At the HSE06 hybrid DFT level, Cu2 Ga4 Te7 (space group C2) shows a computed least direct gap of 1.45 eV. Experiment gives Cu2 Ga4 Te7 (sphalerite, F-43m) an optical gap of 1.04 eV (300 K, absorption). According to HSE06 hybrid DFT, Ga1 O3 Tl1 (space group P63/mmc) has a computed least direct gap of 1.92 eV. According to r2SCAN+U, Cu1 La1 O2 (space group P63/mmc) has a computed least direct gap of 3.33 eV. According to HSEsol, Al1 Si1 Tc1 (space group P4/nmm) has a computed least direct gap of 1.64 eV and a density of 6.47 g/cm³. At the HSE06 hybrid DFT level, C1 Mg2 N4 Sn1 (space group P-3m1) shows a computed least direct gap of 3.97 eV. At the HSE06 hybrid DFT level, Ba11 O24 Ra1 Te4 (space group I41/a) shows a computed least direct gap of 5.12 eV. At the HSE06 hybrid DFT level, Cd1 Cu2 S1 Se3 Sn1 (space group Cm) shows a computed least direct gap of 0.74 eV and a computed band gap with spin-orbit coupling of 0.68 eV. According to HSE06 hybrid DFT, Os1 Te4 W2 (space group P-1) has a computed least direct gap of 1.08 eV. According to HSE06+D3, LiAlTe2 (space group I-42d) has a computed least direct gap of 2.94 eV, a computed band gap with spin-orbit coupling of 2.69 eV, a density of 4.29 g/cm³ and an energy above competing phases of -49 meV/atom. At the r2SCAN meta-GGA level, Al1 B6 O18 Sc1 Sr6 (space group R-3) shows a computed least direct gap of 5.39 eV. At the r2SCAN meta-GGA level, Cr1 O6 V2 Zr1 (space group R3) shows a computed least direct gap of 0.42 eV. According to HSE06 hybrid DFT, Y2InSbO7 (space group Imma) has a computed least direct gap of 4.03 eV. Experiment gives Y2InSbO7 (pyrochlore, Fd-3m) an optical gap of 2.62 eV. According to r2SCAN+U, Zn10Ni3O16 (space group Pmn21) has a computed least direct gap of 0.51 eV. According to HSE06 hybrid DFT, La2Ti2O7 (space group P21) has a computed least direct gap of 4.50 eV. Measurements on it find an optical gap of 4.0 eV. According to HSE06 hybrid DFT, Zr2FeNiSb2 (space group I-42d) has a computed least direct gap of 1.54 eV. According to HSE06 hybrid DFT, KBa3VSb4 (space group P-43n) has a computed least direct gap of 1.10 eV. At the r2SCAN+U+rVV10 level, shcherbinaite (vanadia) shows a computed least direct gap of 2.47 eV. Measurements on it find a smallest direct gap of 2.3 eV (powder, diffuse reflectance). According to HSE06 hybrid DFT, astatine monobromide (space group Cmc21) has a computed least direct gap of 1.58 eV. According to r2SCAN+rVV10, sulphur tetrafluoride (space group P2/c) has a computed least direct gap of 5.23 eV. According to HSE06 hybrid DFT, Cl8 S14 Sn4 W7 (space group P3) has a computed least direct gap of 2.29 eV and a computed band gap with spin-orbit coupling of 2.00 eV. According to HSE06 hybrid DFT, In1 Li1 Pd1 Ti1 (space group F-43m) has a computed least direct gap of 1.38 eV. At the r2SCAN meta-GGA level, Ac1 Al1 N2 (space group P212121) shows a computed least direct gap of 2.39 eV. According to HSE06+D3, rhombohedral arsenic(III) telluride has a computed least direct gap of 0.28 eV, a density of 6.82 g/cm³ and an energy above competing phases of 10 meV/atom. When As2Te3 (C2/m) is measured, the band gap is 1.0 eV (298 K). When As2Te3 (monoclinic, C2/m) is measured, the density is 6.25 g/cm³. At the r2SCAN+rVV10 level, nitrogen(III) fluoride (space group I-43m) shows a computed least direct gap of 7.15 eV. According to HSE06 hybrid DFT, rhodium diphosphide (space group Pbca) has a computed least direct gap of 1.03 eV. At the r2SCAN+rVV10 level, F3 Ga1 Mg1 (space group R3m) shows a computed least direct gap of 4.14 eV. According to HSE06 hybrid DFT, Cd1 Cu2 Ge1 S1 Se3 (space group Cm) has a computed least direct gap of 1.02 eV. At the r2SCAN meta-GGA level, Pd3SnO8 (space group P21/m) shows a computed least direct gap of 1.48 eV. At the HSE06 hybrid DFT level, ordered Zr0.25Ti0.75O2 (space group C222) shows a computed least direct gap of 3.85 eV, a computed band gap with spin-orbit coupling of 3.85 eV, a density of 4.18 g/cm³ and an energy above competing phases of 26 meV/atom. At the HSE06 hybrid DFT level, Ca1 O5 Pt2 (space group Cmcm) shows a computed least direct gap of 3.10 eV, a density of 8.89 g/cm³ and an energy above competing phases of 104 meV/atom. According to HSE06 hybrid DFT, B2 O9 Sb4 (space group P21) has a computed least direct gap of 4.61 eV, a computed band gap with spin-orbit coupling of 4.56 eV, a density of 3.07 g/cm³ and an energy above competing phases of 31 meV/atom. At the HSE06 hybrid DFT level, Cs1 Si1 Te4 Tl1 Zn1 (space group C2/c) shows a computed least direct gap of 1.73 eV, a computed band gap with spin-orbit coupling of 1.59 eV, a density of 5.03 g/cm³ and an energy above competing phases of 20 meV/atom.